DFT results

With WC, we obtain for AuNa$_3$Se$_2$ (No. 167) (remark: without LO-TO splitting) a highest-frequency Γ mode without LO–TO splitting of 246 cm⁻¹.
Calculations on RuNa$_2$ClBr$_5$ (No. 107) with DFT-PBEsol (remark: without LO-TO splitting) yield a highest-frequency Γ mode without LO–TO splitting of 318 cm⁻¹.
With hybrid DFT (HSE06), we obtain for SnNiNb (No. 216) (at 1.5 GPa) (remark: without LO-TO splitting) a highest-frequency Γ mode without LO–TO splitting of 228 cm⁻¹.
With PET-OMat-S (machine-learned potential), we obtain for BiCo$_4$In$_4$Sb$_3$ (No. 215) (+2% uniaxial strain along [110]) (remark: without LO-TO splitting) a highest-frequency Γ mode without LO–TO splitting of 186 cm⁻¹.
Calculations on WTaSe$_3$Te (No. 156) (+1.5% shear strain between [0001] and [1-100]) with rVV10 (remark: without LO-TO splitting) yield a highest-frequency Γ mode without LO–TO splitting of 273 cm⁻¹.
With DFT (r2SCAN), we obtain for SrTiSb (I4/mmm) (on the lattice of SrScSb) (remark: without LO-TO splitting) a highest-frequency Γ mode without LO–TO splitting of 187 cm⁻¹.
With PET-OMAD-S+D3(BJ) (machine-learned potential), we obtain for wurtzite ZnO (+1% uniaxial strain along [1-100], other dimensions held) (remark: without LO-TO splitting) a highest-frequency Γ mode without LO–TO splitting of 530 cm⁻¹. As measured, ZnO (P63mc) has a highest zone-centre phonon of 552 cm⁻¹ (the silent B1 mode, at 10 K, by inelastic neutron scattering, on a single crystal).
Calculations on ZnMgSeTe (No. 9) with PET-OMAD-S (machine-learned potential) (remark: without LO-TO splitting) yield a highest-frequency Γ mode without LO–TO splitting of 281 cm⁻¹.
With DFT-PBEsol, we obtain for Sn$_4$GePb$_3$ (No. 25) (remark: without LO-TO splitting) a highest-frequency Γ mode without LO–TO splitting of 191 cm⁻¹.
Calculations on GeZr$_2$S$_3$Se$_3$ (No. 156) (-1.5% biaxial strain in the (10-10) plane) with r2SCAN+rVV10 (remark: without LO-TO splitting) yield a highest-frequency Γ mode without LO–TO splitting of 347 cm⁻¹.
Calculations on Ba2AlNbO6 (Fm-3m) (on the lattice of Ba2AlBiO6) with DFT (r2SCAN) (remark: without LO-TO splitting) yield a highest-frequency Γ mode without LO–TO splitting of 703 cm⁻¹.
Calculations on AgAl5 (P-3m1) with DFT-PBEsol (remark: without LO-TO splitting) yield a highest-frequency Γ mode without LO–TO splitting of 316 cm⁻¹.
With SevenNet-l3i5 (machine-learned potential), we obtain for GdScO3 (Pnma) (+3% uniaxial strain along [100]) (remark: without LO-TO splitting) a highest-frequency Γ mode without LO–TO splitting of 620 cm⁻¹. In experiments on unstrained GdScO3 (Pnma), the highest zone-centre phonon is 669 cm⁻¹ (single crystal, polarized Raman scattering at room temperature).
With MACE-MPA-0 (machine-learned potential), we obtain for Ba3HfZr2O9 (P-3m1) (+1.12% shear strain between [0001] and [11-20]) (remark: without LO-TO splitting) a highest-frequency Γ mode without LO–TO splitting of 745 cm⁻¹.
Calculations on GaAl$_3$PAsSb$_2$ (No. 38) with PET-OMAD-S (machine-learned potential) (remark: without LO-TO splitting) yield a highest-frequency Γ mode without LO–TO splitting of 376 cm⁻¹.
With DFT-PBEsol, we obtain for HfTi$_3$CN$_3$ (No. 123) (remark: without LO-TO splitting) a highest-frequency Γ mode without LO–TO splitting of 721 cm⁻¹.
Calculations on La3As2P (P-3m1) with MACE-MPA-0 (machine-learned potential) (remark: without LO-TO splitting) yield a highest-frequency Γ mode without LO–TO splitting of 232 cm⁻¹.
Calculations on Ag$_2$SiS$_3$ (No. 9) (at 2 GPa) with DFT-PBEsol (remark: without LO-TO splitting) yield a highest-frequency Γ mode without LO–TO splitting of 576 cm⁻¹.
With DFT (r2SCAN), we obtain for VLuYAsO$_8$ (No. 119) (remark: without LO-TO splitting) a highest-frequency Γ mode without LO–TO splitting of 922 cm⁻¹.
With hybrid DFT (HSE06), we obtain for Sn$_2$Au (No. 166) (+1.5% shear strain between [11-20] and [0001]) (remark: without LO-TO splitting) a highest-frequency Γ mode without LO–TO splitting of 105 cm⁻¹.
With PET-OMAD-S (machine-learned potential), we obtain for Pd3Cu (Pmmm) (remark: without LO-TO splitting) a highest-frequency Γ mode without LO–TO splitting of 227 cm⁻¹.
With DFT-PBEsol, we obtain for TaLaBa$_2$O$_6$ (No. 148) (+0.8% uniaxial strain along [1-100]) (remark: without LO-TO splitting) a highest-frequency Γ mode without LO–TO splitting of 770 cm⁻¹.
Calculations on Ag$_2$Te$_2$Se (No. 12) (+1.2% shear strain between [100] and [010]) with hybrid DFT (HSE06) (remark: without LO-TO splitting) yield a highest-frequency Γ mode without LO–TO splitting of 201 cm⁻¹.
With DFT (r2SCAN), we obtain for KAsF$_6$ (No. 148) (on the lattice of KPF6) (remark: without LO-TO splitting) a highest-frequency Γ mode without LO–TO splitting of 685 cm⁻¹. In experiments on unstrained KAsF6 (R-3), the highest zone-centre phonon is 703 cm⁻¹ (powder, infrared absorption).
With DFT (r2SCAN), we obtain for Cd2ZnTe3 (Imm2) (remark: without LO-TO splitting) a highest-frequency Γ mode without LO–TO splitting of 171 cm⁻¹.
Calculations on AlGaNAs (No. 31) with MACE-MPA-0 (machine-learned potential) (remark: without LO-TO splitting) yield a highest-frequency Γ mode without LO–TO splitting of 528 cm⁻¹.
With DFT-PBEsol, we obtain for cubic perovskite HgCsF$_3$ (-3.6% biaxial strain in the (111) plane) (remark: without LO-TO splitting) a highest-frequency Γ mode without LO–TO splitting of 390 cm⁻¹.
Calculations on Au$_5$Sr (No. 191) with PET-OMat-S (machine-learned potential) (remark: without LO-TO splitting) yield a highest-frequency Γ mode without LO–TO splitting of 160 cm⁻¹.
With DFT-PBEsol, we obtain for Zn$_5$Ag$_3$ (No. 65) (remark: without LO-TO splitting) a highest-frequency Γ mode without LO–TO splitting of 188 cm⁻¹.
With DFT-PBEsol, we obtain for Au$_4$Nb (No. 87) (-0.8% uniaxial strain along [001]) (remark: without LO-TO splitting) a highest-frequency Γ mode without LO–TO splitting of 166 cm⁻¹.
With DFT-PBEsol, we obtain for Yb$_4$Sb$_2$O (No. 139) (on the lattice of Eu4Sb2O) (remark: without LO-TO splitting) a highest-frequency Γ mode without LO–TO splitting of 263 cm⁻¹.
Calculations on beta-Ga$_2$O$_3$ (No. 12) with DFT-PBEsol (remark: without LO-TO splitting) yield a highest-frequency Γ mode without LO–TO splitting of 733 cm⁻¹. In experiments on it, the highest zone-centre phonon is 772 cm⁻¹ (β, 298 K, Ag(10), highest Raman-active mode).